Calculations on intermetallic MgZr3Tc2 (P4/mmm, tetragonal) with DFT-r2SCAN yield a V/N of 19.5 A^3/atom.

With r2SCAN+rVV10, we obtain for Ga2BiAs (gallium bismuth arsenide) (I-42d, tetragonal) a mass density of 6.60 g/cm^3, an E_hull (compound itself excluded from the hull) of 33 meV/atom, a cohesive energy of 3.10 eV/atom and a total density of states (TDOS) at EF of 0.00 per eV per atom.

With DFT-r2SCAN, we obtain for the (105) face of ErCo2Si2 (erbium cobalt silicide) (I4/mmm, tetragonal) (nonmagnetic calculation) a work function Φ of 3.96 eV.

Calculations on an isolated Re solute atom in Nb4N5 (niobium nitride) (I4/m, tetragonal) with DFT-r2SCAN yield an enthalpy of solution of Re substituting for Nb of 0.60 eV, a solution energy of Re on the Nb site at saturation of 0.71 eV, a Re_Nb defect relaxation volume ΔV_rel of -1.2 Å³ and a Re–vacancy binding energy for Re on the Nb site of 0.38 eV.

With r2SCAN+rVV10, we obtain for MgHfCl6 (P-31c) a V/N of 25.1 A^3/atom.

In experiments on Cd(C6H4N5)2·2H2O (P21/c), the volume is 9.88 Å³/atom (296 K, diffraction). With r2SCAN+rVV10, we obtain for Cd(C6H4N5)2·2H2O (P21/c) a V/N of 9.5 A^3/atom.

Calculations on intermetallic WPd7 (Fm-3m, cubic) with DFT-r2SCAN yield a mass density of 12.97 g/cm^3, an E_hull (compound itself excluded from the hull) of 120 meV/atom, a cohesive energy of 4.57 eV/atom and a total density of states (TDOS) at EF of 0.69 per eV per atom.

Calculations on an intermetallic DyPd2Sn(331) slab (Fm-3m, cubic) with DFT-r2SCAN yield a work function Φ of 3.34 eV.

Calculations on intermetallic SrMg2Ag (Cmcm, orthorhombic) with DFT-r2SCAN yield a mass density of 3.74 g/cm^3, an E_hull (compound itself excluded from the hull) of -5 meV/atom and a total density of states (TDOS) at EF of 0.52 per eV per atom.

Calculations on a neutral lanthanum vacancy (V(La)) in La2OSeF2 (R-3m, rhombohedral) (La-rich conditions) with DFT-r2SCAN yield a ΔEf of 11.53 eV.

Calculations on ilmenite-type MgMnO3 (ion: O, by: vacancy, directions: 1) with a learned potential (on structures that it relaxed and DFT didn't) yield an activation energy for oxygen migration by the vacancy mechanism along the most favourable path, from a machine-learned interatomic potential of 1.32 eV.

With r2SCAN+rVV10, we obtain for EuOBr (P4/nmm, tetragonal) (remark: the magnetic order is undecided) a maximum local moment m_max of 5.99 μ_B, a μ0M of 1.14 T, a magnitude of the spin polarization at the Fermi level of 100 % and an energy gain of the FM state over the most stable alternative spin configuration of 1 meV per magnetic atom.

With DFT-r2SCAN, we obtain for W3B2 (tungsten boride) (P4/mbm, tetragonal) (remark: −1.21 eV on another face) an energy of adsorption of H2O (r²SCAN meta-GGA) of -0.81 eV.

Calculations on Y2VO5 (C2/c) with r2SCAN+U yield a modulus of rigidity (G) of 50 GPa and an E-modulus of 127 GPa.

Calculations on Al4SiO8 (C2/m, monoclinic) with DFT-PBEsol yield a magnetization M of 0.00 μB/atom.

Calculations on CaHf4N5 (calcium hafnium nitride) (I4/m, tetragonal) with DFT-r2SCAN yield a ΔEf of -1.84 eV/atom.

With r2SCAN+rVV10, we obtain for AuHg4I2 (gold mercury iodide) (I4/mmm, tetragonal) a V/N of 33.0 A^3/atom.

With DFT-HSE06, we obtain for HoPtSb (holmium platinum antimonide) (F-43m, cubic) (remark: 4f levels left out) a calculated minimum direct band gap of 0.73 eV.

Calculations on the (312) face of CdZn4Te5 (cadmium zinc telluride) (I-4, tetragonal) with DFT-r2SCAN yield a surface energy of 0.31 J/m².

As measured, BaSb2O6 (P-31m) has a volume of 15.59 Å³/atom (294 K, diffraction). With DFT-r2SCAN, we obtain for BaSb2O6 (P-31m) a V/N of 15.8 A^3/atom.

Calculations on Au3Sb (gold antimonide) (Pmmn, orthorhombic) with DFT-r2SCAN yield a V/N of 21.1 A^3/atom.

With r2SCAN+rVV10, we obtain for HgReO4 (mercury rhenium oxide) (P21/c, monoclinic) a V/N of 16.4 A^3/atom.

With DFT-r2SCAN, we obtain for BaAs2O6 (C2/c, monoclinic) a V/N of 14.3 A^3/atom.

Experiment gives BaCdS2 (Pnma) a volume of 26.38 Å³/atom (diffraction). With HSEsol, we obtain for BaCdS2 (barium cadmium sulfide) (Pnma, orthorhombic) a V/N of 26.3 A^3/atom.